First-principles data

NbW$_3$S$_8$ (P$\bar{6}$m2), under biaxial strain of -1.5% in the (0001) plane; PBE+D3(BJ); strain energy per atom: 7.601 meV per atom; average in-plane normal stress (+ tensile, − compressive): -4.562 GPa
SiO$_2$ (Pna2$_1$), shear strain of +0.75% between the [100] and [010] directions; PBE; strain energy per atom: 0.080 meV per atom; shear component of the stress tensor: 0.219 GPa
V$_2$Ti$_4$CN (P$\bar{3}$m1); r²SCAN; mean atomic volume: 13 Å3/atom
PbO, two-dimensional crystal; PBEsol; electron affinity χ: 2.2 eV
AlMg$_{14}$Sb (P$\bar{6}$m2); PBEsol; formation energy: 0.0 eV per atom
FeCu$_2$GeS$_4$ (Fmm2); mBJ; total magnetic moment per atom: 0.0 μB per atom
Ga2NSb (R3m); PBE; average DOS within approximately ±0.2 eV of the Fermi level: 0.320 states/eV per atom; mean magnitude of the group velocity on the Fermi surface: 5.223 10⁵ m/s
Sc2O3 (R-3c), -2% uniaxial strain along [1-100]; HSE03; theoretical energy band gap: 5.8 eV; vs experiment: unstrained Sc2O3 (Ia-3): band gap = 6.3 eV
wurtzite Si$_{0.5}$Ge$_{0.5}$, -2.4% equibiaxial strain in (0001), other strain components zero; GFN1-xTB (tight binding); strain energy per atom: 16.82 meV per atom; average in-plane normal stress (+ tensile, − compressive): -5.147 GPa
NbInCs$_4$Br$_{12}$ (R$\bar{3}$m); PBEsol; hole conductivity effective mass (directional harmonic mean): 2.224 m₀
CoZnO2 (R-3m), started as R-3m; rigid-ion Morse (force field) (remark: not the ground state); total energy with respect to the P3m1 structure: -66.45 meV per atom
ordered Hf$_{0.5}$Zr$_{0.5}$GeO$_4$ (C2/m), uniaxially strained by +1.5% along [010], zero transverse strain; PBE; nearest-neighbor distance averaged over all atoms: 1.972 Å; shortest Hf–neighbor distance in the first coordination shell: 2.068 Å; longest Hf–X distance (X = first-shell neighbor): 2.116 Å
CuLi$_2$Sb (Fm$\bar{3}$m); PET-MAD-S 1.6 (machine-learned potential) (remark: without LO-TO splitting); highest phonon wavenumber at q = 0 (without LO–TO splitting): 353 cm⁻¹
InAgO (Cmme); PBE; density: 6.365 g/cm³; nearest-neighbor distance averaged over all atoms: 2.165 Å; cell length a: 6.412 Å; b-axis lattice constant: 8.450 Å; c: 4.597 Å; average distance from the Ag site to its 2 nearest neighbors: 2.087 Å
AuBr (P4$_2$/ncm); r²SCAN+D4; theoretical energy band gap: 1.9 eV
ordered Mg$_{0.5}$Zn$_{0.5}$O (R$\bar{3}$m); MACE-MPA-0 (machine-learned potential); total energy with respect to the C2/m-ordered phase: 0.092 meV per atom
cubic LaCoO3 (Pm-3m), at 3 GPa; PET-OMat-S (machine-learned potential); mean atomic volume: 11 Å3/atom; vs experiment: LaCoO3 (Pm-3m) at ambient pressure: volume = 11.15 Å³/atom (diffraction)
TaNbO5 (Pmn21); PBEsol; longest Nb–X distance (X = first-shell neighbor): 2.218 Å
GaKSe$_2$ (I$\bar{4}$2d); r²SCAN; mean atomic volume: 29 Å3/atom
CoPdOS (R3m); PBEsol; formation energy: -0.6 eV per atom
NbNi$_4$Li$_3$O$_8$ (C2/m), non-spin-polarized; PBEsol; average DOS within approximately ±0.4 eV of the Fermi level: 0.419 states/eV per atom
Na$_2$CO$_3$ (P6$_3$/mmc); PET-OMAD-S+D3(BJ) (machine-learned potential); mean atomic volume: 12 Å3/atom; vs experiment: Na2CO3 (C2/m): volume = 11.39 Å³/atom (110 K, diffraction)
ordered VSe$_{1.5}$Te$_{0.5}$, two-dimensional crystal; r²SCAN (remark: doubtful); ionization potential: 5.2 eV
Zn$_6$S$_3$Se$_2$Te (P3m1); MACE-MPA-0 (machine-learned potential); frequency of the lowest Γ-point optical mode (negative values denote imaginary frequencies): 29.62 cm⁻¹